Calculated properties

## indium gallium aluminum phosphide In4GaAl2P7 (space group R3m), uniaxial strain ∥ [0001]: -3%
GFN1-xTB (tight binding) results
strain-induced change in total energy: 6.696 meV/atom
uniaxial stress (tension positive): -2.913 GPa

## Mn-Co compound MnCo2 (space group P-3m1), at a pressure of 2.5 GPa
DFT (r2SCAN) results
density of states N(E) averaged over approximately EF ± 0.2 eV: 1.472 states/eV per atom
average electron speed at the Fermi level: 3.014 10⁵ m/s

## AlPO4 (space group I-4)
DFT-PBEsol results
remark: without LO-TO splitting
ω_max(Γ): 1093 cm-1

## AsNbO4 (space group P-1)
MACE-MPA-0 (machine-learned potential) results
ΔHf: -2.14 eV atom⁻¹

## L12 Ni3Ti (space group Pm-3m)
revPBE results
remark: doubtful
density of states N(E) averaged over approximately EF ± 0.2 eV: 0.241 states/eV per atom

## zinc gallium oxide Zn3Ga2O6 (space group R3m), sheared by +1.5% between the [11-20] and [1-100] axes
MACE-MPA-0 (machine-learned potential) results
strain-induced change in total energy: 0.294 meV/atom
τ: 0.542 GPa

## magnesium cadmium zinc selenide MgCdZnSe3 (space group P3m1), constrained to the MgCdZnS3 lattice
DFT-PBEsol results
average distance from each atom to its closest neighbor: 2.406 angstrom
Se-site bond length averaged over the 4 nearest neighbours: 2.436 angstrom

## Hf2Ba2O5S (space group Pmmm)
DFT-PBE results
volume per atom: 16.7 Å³/atom

## indium scandium nitride InSc2N3 (space group P-3m1), constrained to the YSc2N3 lattice
PET-MAD-S 1.6+D3(BJ) (machine-learned potential) results
C44: 83.54 GPa
Hill-averaged Poisson ratio: 0.217
longitudinal wave velocity of the polycrystalline aggregate: 7.339 km/s
transverse wave speed cT in a polycrystalline solid: 4.412 km/s
elastic-constant Debye temperature TD: 630.5 K

## Rh-Pd compound RhPd (space group P4/mmm), uniaxial strain ∥ [110]: -1.2%
SCAN results
volume per atom: 14.1 Å³/atom

## C15 LaPt2
PET-OMAD-S (machine-learned potential) results
volume per atom: 19.6 Å³/atom
experiment: volume = 19.43 Å³/atom (diffraction)

## CaGa4 (space group I4/mmm)
DFT-PBE results
density of states N(E) averaged over approximately EF ± 0.2 eV: 0.233 states/eV per atom
Drude ħω_p (rms average over x, y and z): 4.769 eV
basal-plane Drude plasma energy ħω_p: 5.427 eV
c-axis unscreened plasma energy: 3.055 eV
mean ρ0 × λ over crystal directions: 21.49 10⁻¹⁶ Ω m²
basal-plane resistivity scaling figure of merit (ρ0λ): 17.20 10⁻¹⁶ Ω m²

## MgCdGa4O8 (space group F-43m), -1% biaxial strain in the (001) plane
GFN1-xTB (tight binding) results
strain-induced change in total energy: 0.609 meV/atom
average in-plane stress (tensile positive): -0.859 GPa

## Sn3SeTe2 (space group P-3m1), at a pressure of 4 GPa
DFT-PBEsol results
length of lattice vector a: 4.279 angstrom
lattice constant c: 10.38 angstrom
mass per unit volume: 6.963 g/cc
average distance from each atom to its closest neighbor: 2.994 angstrom
minimum first-shell distance around Te: 3.062 angstrom
maximum first-shell Te–neighbour separation r_max: 3.066 angstrom

## lead bromide PbBr2 (space group P-3m1)
rev-vdW-DF2 results
mass per unit volume: 5.750 g/cc
average distance from each atom to its closest neighbor: 3.058 angstrom
length of lattice vector a: 4.414 angstrom
lattice constant c: 6.282 angstrom
Pb-site bond length averaged over the 4 nearest neighbours: 3.058 angstrom
experiment: PbBr2 (orthorhombic, Pnma): density = 6.71 g/cm³ (calculated density, presumably from X-ray cell)

## PNbS4 (space group I-4)
DFT-PBE results
theoretical E_gap: 0.00 eV

## MnSb2F12, 2D sheet, uniaxial ΔL/L0 = -0.75% along the in-plane direction orthogonal to a shortest lattice vector
DFT (r2SCAN) results
maximum site-projected spin moment: 4.255 μ_B
strain-induced change in total energy: 0.091 meV/atom
2D uniaxial stress σ (positive in tension): -0.225 N/m

## CsSrI3 (space group Cm)
WC results
electron band mass: 0.33 m₀

## HfSi3O8 (space group C2), uniaxial strain ∥ [001]: +1.6%
WC results
theoretical smallest direct gap: 5.526 eV

## magnesium cadmium tin oxide MgCdSn2O6 (space group R3)
DFT-PBEsol results
volume per atom: 12.1 Å³/atom

## Li-Ca-Cd-Sn compound Li4CaCdSn2 (space group R-3m), constrained to the Li4CaCdGe2 lattice
DFT-PBE results
average distance from each atom to its closest neighbor: 2.761 angstrom
Sn-site bond length averaged over the 14 nearest neighbours: 3.057 angstrom

## Co3PtSi4 (space group R3)
GFN1-xTB (tight binding) results
lowest zone-centre optic mode frequency (negative when imaginary): 92.91 cm-1

## TeMoO6 (space group Cmmm)
DFT-PBE results
electron band mass: 0.39 m₀

## titanium molybdenum nitride TiMoN (space group Imma), uniaxial strain ∥ [010]: -0.5%
PW91 results
density of states N(E) averaged over approximately EF ± 0.2 eV: 0.614 states/eV per atom

## hafnium titanium tungsten silicide HfTiW2Si4 (space group Pm)
PET-OMat-S (machine-learned potential) results
remark: without LO-TO splitting
ω_max(Γ): 427 cm-1

## Sn2Cs2Cl3Br3 (space group P-4m2)
PBE+D3 results
volume per atom: 37.6 Å³/atom

## tantalum niobium nitride Ta2Nb3N5 (space group Immm)
DFT (r2SCAN) results
length of lattice vector a: 3.080 angstrom
length of lattice vector b: 4.361 angstrom
lattice constant c: 16.00 angstrom
mass per unit volume: 10.98 g/cc
average distance from each atom to its closest neighbor: 2.173 angstrom

## Be2Cd2S3Se (space group Pmm2)
PET-MAD-S 1.6+D3(BJ) (machine-learned potential) results
GH: 28.45 GPa
E_VRH: 75.63 GPa
Hill-averaged Poisson ratio: 0.329
longitudinal wave velocity of the polycrystalline aggregate: 5.040 km/s
transverse wave speed cT in a polycrystalline solid: 2.543 km/s
elastic-constant Debye temperature TD: 314.2 K

## TaNbO5 (space group C2/m), at 6 GPa
PET-OMat-S (machine-learned potential) results
volume per atom: 13.9 Å³/atom

## zirconium platinum silicide ZrPt3Si4 (space group Pm), (001) in-plane biaxial strain of -1.5%
SevenNet-l3i5 (machine-learned potential) results
strain-induced change in total energy: 3.342 meV/atom
average in-plane stress (tensile positive): -2.212 GPa

## FeTi2SeS2 (space group C2)
DFT (r2SCAN) results
remark: doubtful: it includes the strain energy of another functional's geometry
ΔHf: -1.02 eV atom⁻¹

## nickel indium vanadium oxide Ni2In3V3O14 (space group P31m)
PBE+U results
ΔHf: -1.65 eV atom⁻¹